Q: What does r2SCAN+rVV10 give for WSe2 (P-6m2)?
A: The energy above the ground-state hull is 9 meV/atom, the energy of cohesion is 5.21 eV/atom, the D_calc is 8.89 g/cc and the formation energy per atom including spin-orbit coupling is -0.580 eV/atom.
Experiment gives WSe2 (P63/mmc) a cohesive energy of 5.13 eV per atom (heats of formation) and a formation enthalpy of -190 kJ/mol (at 298 K). Experiment gives WSe2 (hexagonal, P63/mmc) a density of 9 g/cm³.

Q: What does r2SCAN + SOC give for mobile electrons in magnesium zinc oxide MgZn7O8 (#156)?
A: The thermopower S with 1e+18 carriers/cm³ at 300 K is -304 uV/K, the thermopower S with 1e+19 carriers/cm³ at 300 K is -129 uV/K and the thermopower S with 1e+20 carriers/cm³ at 300 K is -35 uV/K.

Q: What does r2SCAN+rVV10 and HSE06 give for Cu(OH)F (P21/c)?
A: The static ε_r is 6.0.

Q: What does r2SCAN+rVV10 give for Ba2 O1 Se1 (#62)?
A: The Ba-projected mean phonon frequency is 92 cm⁻¹, the O-projected mean phonon frequency is 264 cm⁻¹ and the Se-projected mean phonon frequency is 111 cm⁻¹.

Task: estimate the r2SCAN result for Al5 C3 N1 (#194).
Answer: phonon free energy F_ph(50 K) 89 meV/atom, phonon free energy F_ph(100 K) 89 meV/atom, phonon free energy F_ph(200 K) 85 meV/atom, phonon free energy F_ph(298 K) 75 meV/atom, phonon free energy F_ph(600 K) 14 meV/atom and phonon free energy F_ph(1000 K) -119 meV/atom

Task: estimate the r2SCAN result for AlSnO3 (P-31m).
Answer: 1D u_rms(Al) at 0 K 0.043 Å, 1D u_rms(Sn) at 0 K 0.032 Å and 1D u_rms(O) at 0 K 0.053 Å

Task: estimate the r2SCAN result for the manganese tin carbide Mn3SnC (#221).
Answer: pressure shift rate of the highest-frequency vibrational mode 8.8 cm-1/GPa, Gruneisen parameter of the highest phonon mode 1.50, lowest mode Grüneisen parameter γ_i, excluding modes below 50 cm-1 1.09 and K 94 GPa

Task: estimate the r2SCAN result for monoclinic double perovskite Sr2HoNbO6 (at 600 kelvin).
Answer: frequency below which phonons contribute 50% of κ_L in 100 nm grains 64 cm⁻¹ and frequency below which phonons contribute 90% of κ_L in 100 nm grains 261 cm⁻¹

Q: What does HSE06 give for p-type transport in C1 Er2 N2 O2 (#164)?
A: The thermopower S with 1e+18 carriers/cm³ at 600 K is 782 uV/K, the thermopower S with 1e+19 carriers/cm³ at 600 K is 583 uV/K, the thermopower S with 1e+20 carriers/cm³ at 600 K is 385 uV/K and the thermopower S with 1e+21 carriers/cm³ at 600 K is 189 uV/K.

Q: What does r2SCAN+rVV10 give for YMnTe3 (P21/m) (remark: without LO-TO splitting)?
A: The ω_max(Γ) is 201 cm⁻¹.

Q: What does r2SCAN+U+rVV10 give for the potassium cobalt bromide K2CoBr4 (#11) (remark: has imaginary modes)?
A: The min. phonon freq. (imag. as negative) is -22 cm⁻¹, the largest phonon frequency in the Brillouin zone is 262 cm⁻¹ and the frequency of the highest longitudinal optical (LO) mode at the Γ point is 262 cm⁻¹.

Task: estimate the r2SCAN + SOC result for electrons in KC3O5N4H (P-1) (remark: The electrons are so heavy that they may hop rather than move in bands, which the calculation assumes).
Answer: thermopower S with 1e+18 carriers/cm³ at 300 K -745 uV/K, thermopower S with 1e+19 carriers/cm³ at 300 K -546 uV/K, thermopower S with 1e+20 carriers/cm³ at 300 K -348 uV/K and thermopower S with 1e+21 carriers/cm³ at 300 K -152 uV/K